We ran r2SCAN on galena (PbS) and found that its cell volume per atom is 26.6 Å³ per atom. Experiment gives it a volume of 26.06 Å³/atom (250 K, diffraction).
We ran PBEsol on Ti2RuAlO6 [No. 12] (at p = 12 GPa) and found that its cell volume per atom is 10.2 Å³ per atom.
When SrGa2 [P6/mmm] (-4.5% uniaxial strain along [1-100]) is calculated with PBEsol, the cell volume per atom is 24.6 Å³ per atom.
We ran GFN1-xTB (tight binding) on 4H-SiC [No. 186] (biaxially strained by +1.6% in the (0001) plane) and found that its cell volume per atom is 11.6 Å³ per atom. In experiments on unstrained SiC (R3m), the volume is 10.36 Å³/atom (diffraction).